First-principles data

With HSE, we obtain for Mg6SeSTe4 (space group C2/m, no. 12) an average first-shell bond length around the Mg site of 2.832 Å. With MACE-MPA-0 (machine-learned potential), we obtain for ordered Hf$_{0.5}$Ti$_{0.5}$B$_{2}$ (space group Immm, #71) a formation enthalpy of -1.01 eV/atom. Calculations on PtAg (space group P-3m1) with GGA-PBEsol yield a formation enthalpy of 0.01 eV/atom. Calculations on Y$_{2}$SSe$_{2}$ (space group Immm, #71) with r²SCAN yield a harmonic mean of the directional hole effective masses of 0.445 m_e, a shear modulus (VRH average) of 27.84 GPa, a Hill-averaged Young's modulus of 70.33 GPa, a Poisson's ratio (Hill) of 0.263 and an isotropic aggregate V$_{P}$ of 4.447 km s⁻¹. With optB86b-vdW, we obtain for ZrMg5 (space group P2/m) an electronic density of states near the Fermi level (within about 0.4 eV) of 0.670 states/eV per atom. Calculations on fluorite-type PtAl$_{2}$ (space group Fm-3m, #225) (-1.2% uniaxial strain along [111]) with MEAM (force field) yield an average volume per atom of 17.5 Å3/atom. As measured, unstrained PtAl2 (Fm-3m) has a volume of 17.20 Å³/atom (diffraction). With r²SCAN, we obtain for Ge3C (space group R3m) a lattice parameter a of 3.628 Å, a c lattice constant of 18.12 Å, a volumetric mass density of 5.544 g/cm3, a mean NN distance of 2.122 Å, a smallest first-neighbour distance of carbon of 1.993 Å and a distance from C to its farthest first-shell neighbor of 2.177 Å. With HSE, we obtain for AgGeP (space group R3m, #160) a volumetric mass density of 5.225 g/cm3, a mean NN distance of 2.371 Å, a lattice parameter a of 3.590 Å, a c lattice constant of 18.07 Å and an average Ge-site bond length (4 nearest neighbors) of 2.385 Å. Calculations on Zr$_{2}$TiCu (space group P4/mmm, #123) with GGA-PBEsol yield a formation enthalpy of -0.08 eV/atom. With HSE, we obtain for Ba$_{2}$Sr$_{2}$Ti$_{2}$Se$_{5}$S$_{3}$ (space group P1, #1) a formation enthalpy of -1.91 eV/atom. Calculations on Ti$_{3}$Zn$_{2}$Ga (space group P4/mmm, #123) (+1.5% biaxial strain in the (001) plane) with GGA-PBEsol yield an electronic density of states near the Fermi level (within about 0.2 eV) of 0.954 states/eV per atom, an elastic strain energy of 2.842 meV/atom and an average of the two in-plane principal stresses (tension taken as positive) of 1.712 GPa. With r2SCAN+D3(BJ)-ATM, we obtain for Nb$_{6}$CuAg$_{3}$ (space group Amm2, #38) an average volume per atom of 17.0 Å3/atom. Calculations on ordered ScTe$_{1.75}$Se$_{0.25}$ (space group Cm, #8) with BEEF-vdW yield an electronic density of states near the Fermi level (within about 0.4 eV) of 0.373 states/eV per atom and an energy relative to the composition-weighted average of ScTe$_{2}$ and ScSe$_{2}$ in their Immm forms of 11.04 meV/atom. With GGA-PBEsol, we obtain for Ru$_{5}$Ga (space group Cmmm, #65) an elastic Debye temperature θ$_{D}$ of 419.8 K. Calculations on stannite Cu$_{2}$CdSnSe$_{4}$ (space group I-42m, #121) (+4.5% uniaxial strain along [001]) with BLYP+D3 yield a frequency of the lowest Γ-point optical mode (negative values denote imaginary frequencies) of 42.92 cm⁻¹. Calculations on P$_{2}$Se (space group P2$_{1}$/m, #11) (+1.5% biaxial strain in the (001) plane, other dimensions held) with r2SCAN+D3(BJ) yield a calculated band gap E$_{g}$ of 0.28 eV. With r²SCAN, we obtain for Ti$_{2}$RhPtSi$_{2}$ (space group P-6m2, #187) (remark: without LO-TO splitting) an ω$_{max}$(Γ) of 350 cm⁻¹. Calculations on ZrTiMoPd (space group F-43m, #216) (on the lattice of ZrTiMoCu) with HISS yield a calculated band gap E$_{g}$ of 0.00 eV. Calculations on Zr$_{2}$Fe$_{2}$Al (space group Immm, #71) (-3% uniaxial strain along [100]) with HSE12 (remark: without LO-TO splitting) yield an ω$_{max}$(Γ) of 343 cm⁻¹. With PET-MAD-S 1.6 (machine-learned potential), we obtain for In$_{4}$Al$_{2}$AsP$_{5}$ (space group P3m1, #156) a formation enthalpy of -0.46 eV/atom. With vdW-DF3-opt2, we obtain for Sr$_{3}$Ca$_{3}$GeO$_{8}$ (space group C2/m, #12) an energy relative to the composition-weighted average of Ca$_{6}$GeO$_{8}$ and Sr$_{6}$GeO$_{8}$ in their Fm-3m forms of 31.54 meV/atom. With r²SCAN, we obtain for VWCr$_{2}$ (space group Fm-3m, #225) an electronic density of states near the Fermi level (within about 0.2 eV) of 0.544 states/eV per atom, a mean magnitude of the group velocity on the Fermi surface of 5.171 10⁵ m/s, a shear modulus (VRH average) of 115.0 GPa, a Hill-averaged Young's modulus of 302.5 GPa, an elastic tensor component C$_{11}$ of 499.8 GPa and an elastic tensor component C$_{12}$ of 158.8 GPa. With HSE, we obtain for FrRbAg2Te2 (space group P-3m1) (+3.38% shear strain between [11-20] and [1-100]) a frequency of the lowest Γ-point optical mode (negative values denote imaginary frequencies) of 32.15 cm⁻¹. Calculations on KIrS$_{2}$ (space group P-3m1, #164) with optB88-vdW yield a formation enthalpy of -0.96 eV/atom. Calculations on AgBr (space group P4$_{2}$/mnm, #136) with BLYP yield a calculated band gap E$_{g}$ of 1.18 eV. In experiments on AgBr (phase not stated), the band gap is 2.71 eV (1.8 K, indirect, approximate, absorption edge fit). Calculations on SnSi$_{4}$Ge$_{2}$C (space group Pm, #6) (-1% biaxial strain in the (001) plane) with HSE yield a frequency of the lowest Γ-point optical mode (negative values denote imaginary frequencies) of 46.43 cm⁻¹. Calculations on Mg$_{2}$AlIn$_{3}$Se$_{8}$ (space group R-3m, #166) with AK13 yield a harmonic mean of the directional hole effective masses of 0.829 m_e. Calculations on BaPd3Au2 (space group P6/mmm) with GGA-PBEsol yield a B$_{0}$ of 116 GPa. With r2SCAN+rVV10+SOC, we obtain for Na$_{2}$LiRhCl$_{6}$ (space group R3, #146) an average volume per atom of 22.8 Å3/atom. With GGA-PBEsol, we obtain for BaLaCu2Zn2 (space group P-3m1) a formation enthalpy of -0.16 eV/atom. With GGA-PBEsol, we obtain for BaMn$_{2}$PAs (space group I4mm, #107) a shear sound speed (polycrystalline) of 2.767 km s⁻¹ and an elastic Debye temperature θ$_{D}$ of 346.2 K. With HSE, we obtain for Mg3AlGaO6 (space group R3m) a calculated band gap E$_{g}$ of 4.81 eV.